First-principles data

Crystal, Symmetry, System, Theory, Remark, Result, lab value
Li2EuIn2Ge2, R-3m, -, r²SCAN+rVV10, -, bulk modulus B_0 49 GPa, -
Ag2ZnO2, P4_12_12, -, DFT-HSE06, -, calculated bandgap energy 1.31 eV, -
CuAuO2, C2/m, -, DFT-r2SCAN, the magnetic order is undecided, net magnetic moment μ 0.07 μB/atom, -
NaRhI4, P2/c, -, r²SCAN+rVV10, -, ρ_calc 5.29 g cm⁻³; signed distance to the hull of all other phases (positive above) 116 meV/atom; cohesive energy of the solid 2.74 eV atom⁻¹, -
Ti2VSb, Ama2, -, DFT-r2SCAN, -, ΔH_f -0.36 eV atom⁻¹, -
ScFeCo2, R-3m, -, DFT-PBE, -, ΔH_f -0.26 eV atom⁻¹, -
NaBeAs, P-6m2, -, HSEsol, -, mean atomic volume 18.8 Å³/atom, NaBeAs (P63/mmc): volume = 18.85 Å³/atom (diffraction)
B2 nickel monoaluminide, Pm-3m, -, DFT-r2SCAN, -, net magnetic moment μ 0.00 μB/atom, -
Li4NiFe3O8, C2, -, DFT-r2SCAN, -, mean atomic volume 8.7 Å³/atom, -
NbO2I, Pnma, -, DFT-HSE06, -, calculated bandgap energy 1.67 eV, -
Li11Ni5O16, Cm, -, r²SCAN+U, -, mean atomic volume 8.0 Å³/atom, -
Li2Ti3Al5, Pmma, -, DFT-r2SCAN, -, mean atomic volume 16.2 Å³/atom, -
CsLiPtSe3, P2_1/m, "gap: HSE06, wavelength: 589, thickness: 500", "PBE with spin-orbit coupling, by independent particles and with the shift to HSE06's gap, where absorption reaches 1 per μm", "by direct transitions alone, 0.31 eV above the indirect gap", photon energy at α = 1 × 10⁴ cm⁻¹ including spin-orbit coupling (SOC) 1.55 eV, -
Cs2PdI2Cl4, I4/mmm, -, DFT-HSE06, -, net magnetic moment μ 0.00 μB/atom, -
BaMo6S8, R-3, -, DFT-PBE, -, net magnetic moment μ 0.00 μB/atom, -
Cu4Zn3, R-3m, -, DFT-r2SCAN, -, net magnetic moment μ 0.00 μB/atom, -